Crystal & Space group & System & Functional & Remark & Calculated direct gap Eg,dir [eV] & observed \\
\hline
Ru₄Ge₃C & R3, rhombohedral & +0.5% uniaxial strain parallel to [0001] & HSE06@PBE & doubtful: the step to a band edge, which was taken from another method's bands, may not hold here & 0.566 & - \\
ordered W₀.₇₅Mo₀.₂₅Se₁.₂₅Te₀.₇₅ & P3m1, trigonal & (0001) plane strained biaxially by -1.5%, remaining dimensions unchanged & r2SCAN+rVV10 & - & 0.372 & - \\
MgSnZn2O4 & Cm & - & HSE06@PBE & - & 2.934 & - \\
ordered Ge₀.₃₇₅Si₀.₆₂₅ & P3m1, trigonal & - & GW (G0W0@PBE) & - & 1.166 & - \\
ZnCdGa4Se8 & C2 & on the lattice of ZnCdAl4Se8 & HSE06@PBE & - & 2.300 & - \\
ScInAlN₃ & P3m1, trigonal & +0.75% uniaxial strain parallel to [112̄0] & HSE06 & - & 2.963 & - \\
ordered Ga₀.₃₇₅Al₀.₆₂₅N & P3m1, trigonal & P3m1 site ordering, fraction of unlike pairs = 12% & r2SCAN & - & 3.149 & - \\
Pb2MgMoO6 & I4/m & - & GLLB-SC & - & 3.254 & - \\
ordered GaP₀.₅As₀.₅ & Cm, monoclinic & (010) plane strained biaxially by +3.6%, remaining dimensions unchanged & PBEsol & doubtful: the gap is so narrow that the bands may be crossed or inverted & 0.212 & GaP0.5As0.5 (alloy, F-43m): smallest direct gap 2.04 eV (polycrystal, 1e+17 carriers per cm³, 300 K, electroreflectance) \\
ZnSe & - & (111) plane strained biaxially by +3%, remaining dimensions unchanged & PW91 & - & 0.797 & unstrained ZnSe (F-43m): band gap 2.7 eV (bulk) \\
Ge2Sb4Se3Te5 & R3m & - & HSEsol & doubtful: the step to a band edge, which was taken from another method's bands, may not hold here & 0.269 & - \\
cubic BaZrO₃ & - & - & HSE06 & - & 4.895 & smallest direct gap 4.89 eV (cubic perovskite, UV-visible transmittance) \\
YN & Fm-3m & on the lattice of LaN & r2SCAN & - & 1.386 & - \\
LiCuS₂ & Pnnm, orthorhombic & under biaxial strain of -4.5% in the (010) plane & HSE06 & - & 1.749 & - \\
NaCl-type CsBr & - & - & GW (G0W0@LDA) & - & 6.655 & CsBr (Pm-3m): band gap 7.3 eV \\
AsGa2Al5N8 & P-42m & on the lattice of InGa2Al5N8 & PBE & doubtful: the gap is so narrow that the bands may be crossed or inverted & 1.068 & - \\
Bi2Ga2As3Br3 & - & sheet & HSE06@PBE & - & 1.309 & - \\
ordered Sn₀.₅Si₀.₅O₂ & Cmmm, orthorhombic & - & GW (G0W0@PBE) & - & 3.689 & - \\
AlBN2 & Pmmn & - & LDA & - & 3.704 & - \\
CaLa₂TiO₆ & R3̄, rhombohedral & - & LDA & - & 3.206 & - \\
ZnO & P42/mnm & -1% uniaxial strain along [001] & RPBE & - & 1.061 & unstrained ZnO (P63mc): band gap 3.2 eV (300 K) \\
cubic BaHfS₃ & - & - & GW (G0W0@PBE) & - & 1.791 & - \\
Zn₂PI & R3m, rhombohedral & - & r2SCAN & - & 1.335 & - \\
Cs₂ScTlCl₆ & Fm3̄m, cubic & under biaxial strain of +0.8% in the (001) plane & LDA & - & 3.118 & - \\